Computed values

Crystal & Space group & measured & Theory & Result \\
\hline
RbAgAu₂S₂ & C2/m, monoclinic & - & HSE06 & calculated band gap 2.20 eV \\
HfOS & P2₁3, cubic & - & r2SCAN shifted to the HSE06 gap & onset of direct absorption at 10 per μm 4.85 eV; direct absorption at 589 nm 0.00 per μm; efficiency of an ideal solar cell 0.5 μm thick by direct absorption 0.0 % \\
Sr₂BiAlS₅ & Cmc2₁, orthorhombic & - & r2SCAN + SOC & valence spin splitting 4 meV; conduction spin splitting 16 meV; conduction spin splitting coefficient α 0.29 eV Å \\
NbCoGa & R3m, rhombohedral & - & r2SCAN & magnetic moment 0.00 μB/atom \\
CdSe & Fm-3m & CdSe (P63mc): hole mass 0.6 m_e & HSE06 + SOC & electron density of states mass 0.41 m_e; effective density of conduction states at 300 K 6.5e+18 per cm³; hole mass 0.45 m_e; hole density of states mass 2.0 m_e; effective density of valence states at 300 K 7e+19 per cm³ \\
C15 LaPt₂ & Fd-3m, cubic & - & r2SCAN & interband ε2 (0.5 eV) 75; interband ε2 (0.75 eV) 55; interband ε2 (1 eV) 50; interband ε2 (1.25 eV) 29; interband ε2 (1.5 eV) 28; interband ε2 (2 eV) 23 \\
Fe₂Ni₄Al₂₇ & P1, triclinic & - & r2SCAN & volume 14.8 Å³/atom \\
Sc₃Zr₃MnBi₂ & P-62m, hexagonal & - & r2SCAN & mean Bader charge (Sc) 1.38 e; mean Bader charge (Zr) 0.69 e; mean Bader charge (Mn) -2.45 e; mean Bader charge (Bi) -1.88 e \\
InNb₆S₈ & P-3, trigonal & - & r2SCAN & electrons per atom (filled shells, In 5s) 1.7; band centre from the Fermi level (filled shells, In 5s) -4.11 eV; electrons per atom (filled shells, In 5p) 1.1; electrons per atom (filled shells, Nb 4d) 4.2; band centre from the Fermi level (filled shells, Nb 4d) -3.06 eV; electrons per atom (filled shells, S 3p) 4.5 \\
BaCuNiF7 & C2 & - & r2SCAN+U & electron mass (along b) 7.8 m_e; electron mass (along c) 9.7 m_e \\
Nb₄Ru₅Ir₄ & I4/m, tetragonal & - & r2SCAN & nearest neighbours (Nb–Ru) 2.62 Å; nearest neighbours (Ru–Ir) 2.71 Å \\
Y₄RuRh & C2/c, monoclinic & - & r2SCAN & bulk modulus 62 GPa \\
YGa₂ & I4₁/amd, tetragonal & YGa2 (P6/mmm): formation enthalpy -204.3 kJ/mol (powder, high-temperature direct synthesis calorimetry) & r2SCAN & formation energy -0.76 eV/atom \\
BaAu₂GaGe & P4/nmm, tetragonal & - & r2SCAN & width of hyperbolic range 0.00 eV; mean interband ε2 from 800 to 2500 nm 39 \\
RbNaMgO2 & C2/c & - & r2SCAN & electron effective mass 0.38 m_e \\
MgZrRuPt & F-43m, cubic & - & r2SCAN & states at Fermi level with spin-orbit coupling 0.13 per eV per atom; cohesive energy with spin-orbit coupling 5.39 eV/atom \\